Stillinger-Weber (force field) predicts that ZnCdSeTe [P3m1] has a volume of 27.8 Å³/atom.
DFT-r2SCAN predicts that the (11-20) face of zinc tin nitride [P3m1] (6.8 Å thick) has an ionization potential of 5.34 eV.
DFT-PBEsol gives the (010) face of ordered RuP0.5As0.5 [Pmn2_1] (16.9 Å thick) a work function of 4.67 eV.
DFT-r2SCAN predicts that potassium hexafluoronickelate(IV) [Fm-3m] has a volume of 14.3 Å³/atom.
DFT-PBE predicts that the (110) face of rock-salt hafnium carbide (8.2 Å thick) has a density of states within about 0.2 eV of the Fermi level of 0.423 states/eV per atom.
DFT-PBEsol gives a Pb_Al center in lithium aluminum disulfide [R3m] (sublattice concentration 1/7) a net spin moment of the cell of 1 μB and a largest spin moment on one atom of 0.242 μB.
Experimentally, Cs2HfCl6 (Fm-3m) has an optical gap of 5.6 eV (powder, photoluminescence excitation maximum of the intrinsic 375 nm emission). HSE06@PBE gives Cs2HfCl6 [Fm-3m] a calculated smallest direct gap of 5.743 eV.
Experimentally, SnS (Pnma) has an ionisation energy of 4.71 eV (single crystal, 300 K, XPS). DFT (LDA) gives the (010) face of alpha-tin monosulfide [Pnma] (4.0 Å thick) an ionization potential of 5.41 eV.
In experiments on GaP (F-43m), the band gap is 2.24 eV (p-type). PBE+D3 predicts that zinc-blende GaP [F-43m] has a calculated band gap of 1.62 eV.
DFT-PBEsol gives the (100) surface of TaMoN2 [Imm2] (5.8 Å film) a mean distance to the nearest neighbour of 2.056 Å, a distance between the film's outermost nuclei of 4.087 Å and a shortest distance between two atoms of 2.002 Å.
DFT-PBE gives a Sn_P center (next to 3 Al and 1 In) in CuPt-ordered In0.5Al0.5P (sublattice concentration 1/14) (remark: doubtful: the moment doesn't fit the electron count, so bands are partly filled on this k-mesh) a net spin moment of the cell of 0.811 μB and a largest spin moment on one atom of 0.218 μB.
DFT-r2SCAN gives a Bi_Ge center in ThGeSe [I4/mmm] (sublattice concentration 1/10) a substitution energy of 0.36 eV.
DFT (LDA) gives the (110) surface of Na3Cl2Br [I4/mmm] (5.7 Å film) an electron affinity of 2.36 eV.
r²SCAN+D3(BJ) predicts that a two-dimensional structure of BiSbSe3 [R3m] (layer number N = 1) (remark: doubtful) has an electron affinity of 4.83 eV.
DFT-PBEsol gives Pt substituting for Ni in CoNiSi4 [R-3m] (1 in 4) a substitution energy of 0.20 eV.
DFT-r2SCAN gives ordered Ge0.25Si0.75 [P3m1] a lattice constant a of 3.883 Å and a lattice constant c of 19.01 Å.